Crystal; Space group; System; experiment; Theory; Remark; Result
Zr2AuIn3; R-3m; -; -; GGA-PBEsol; doubtful; index of refraction n for 589 nm light 3.485
C7H4F2Se; P21/m; -; -; PBEsol+D3(BJ); doubtful; me* 1.59 m_e
orthorhombic TiCu₆Al; Pmm2; -; -; PET-OMat-S (machine-learned potential); -; enthalpy of formation -0.12 eV/atom
tetragonal TaV₂Ge₂; P4/mbm; uniaxial ε_[100] = +2%, ε⊥ = 0; -; LDA (VWN); -; DOS within ~0.2 eV of EF 0.801 states/eV per atom
rhombohedral Sc₄RhCo₂Cd; R3̄m; -; -; PET-OMat-S (machine-learned potential); -; frequency of the lowest Γ-point optical mode (negative values denote imaginary frequencies) 83.06 1/cm
monoclinic Co₃Au₃In₂; Pm; -; -; GGA-PBEsol; -; cell volume per atom 15.3 Å³/atom
tetragonal LiNbIrAl; P4₂22; -; -; SCAN; doubtful: it includes the strain energy of another functional's geometry; configurational energy (F4̄3m ordering taken as zero) 422.4 meV/atom
trigonal Ta₂Sn₃Te₁₀; P3̄m1; -; -; HSE; -; DOS within ~0.4 eV of EF 0.358 states/eV per atom
cubic Ca₆TaSO₇; F4̄3m; -; -; GGA-PBEsol; -; compression modulus 93 GPa
Sn3Si3C4Ge2; Cm; +1.6% biaxial strain in the (001) plane; -; r²SCAN; -; "DOS within ~0.4 eV of EF 0.106 states/eV per atom; E_strained − E_unstrained 6.026 meV/atom; half-trace of the in-plane stress tensor (compression negative) 3.685 GPa"
rhombohedral MgLa₂ZrO₆; R3̄; (0001) plane strained biaxially by +1.5%; -; M06-HF; -; calculated Eg 13.02 eV
hexagonal Mo₄GaC₂P; P6̄m2; -; -; PET-OMat-S (machine-learned potential); without LO-TO splitting; highest phonon wavenumber at q = 0 (without LO–TO splitting) 575 1/cm
orthorhombic FePt; Amm2; -; FePt (P4/mmm): volume 13.80 Å³/atom (diffraction); GGA-PBEsol; -; cell volume per atom 13.5 Å³/atom
tetragonal ordered GaAs₀.₄Sb₀.₆; I4̄m2; under uniaxial strain of +2.4% in the [110] direction; -; MACE-MPA-0+D3(BJ) (machine-learned potential); -; "E_strained − E_unstrained 2.000 meV/atom; axial stress under uniaxial loading (tensile positive) 1.051 GPa"
orthorhombic CO₂; Pbcn; (100) plane strained biaxially by -2.25%; CO2 (alpha-CO2 (cubic), Pa-3): highest zone-centre phonon 2344 cm⁻¹ (film, 65 K, infrared transmission spectroscopy); PET-MAD-S 1.6+D3(BJ) (machine-learned potential); without LO-TO splitting; highest phonon wavenumber at q = 0 (without LO–TO splitting) 2326 1/cm
C2H6Hg2O6S2; C2/c; at 6 GPa; -; HSE06+D3; -; calculated Eg 4.23 eV
orthorhombic Au₂In₃Sb₂; Fmm2; constrained to the Au₂In₃Bi₂ lattice; -; GGA-PBEsol; -; "average distance from each atom to its closest neighbor 2.992 Å; average Sb-site bond length (first coordination sphere) 3.367 Å"
tetragonal Rb₂CuBr₇; I4/mmm; -; -; rSCAN; doubtful: it includes the strain energy of another functional's geometry; enthalpy of formation -1.04 eV/atom
monoclinic Cu₂HgGeSeTe₃; Cm; (001) plane strained biaxially by +2.4%; -; HSE; doubtful; calculated Eg 0.24 eV
orthorhombic La₂RhCuGe₄; Amm2; -; -; GGA-PBEsol; -; cell volume per atom 19.9 Å³/atom
tetragonal MoSiC₂; P4̄m2; 5 GPa; -; GGA-PBEsol; -; frequency of the lowest Γ-point optical mode (negative values denote imaginary frequencies) 189.2 1/cm
SnBiTe3; P21/m; -; -; rev-vdW-DF2; -; enthalpy of formation -0.18 eV/atom
orthorhombic MoB₄; Immm; -; -; HISS; -; compression modulus 311 GPa
Pt4NiAl2Co3; Amm2; -; -; GGA-PBEsol; -; "lattice parameter a 3.642 Å; cell length b 3.763 Å; lattice parameter c 18.79 Å; density ρ 13.79 g/cc; average distance from each atom to its closest neighbor 2.563 Å"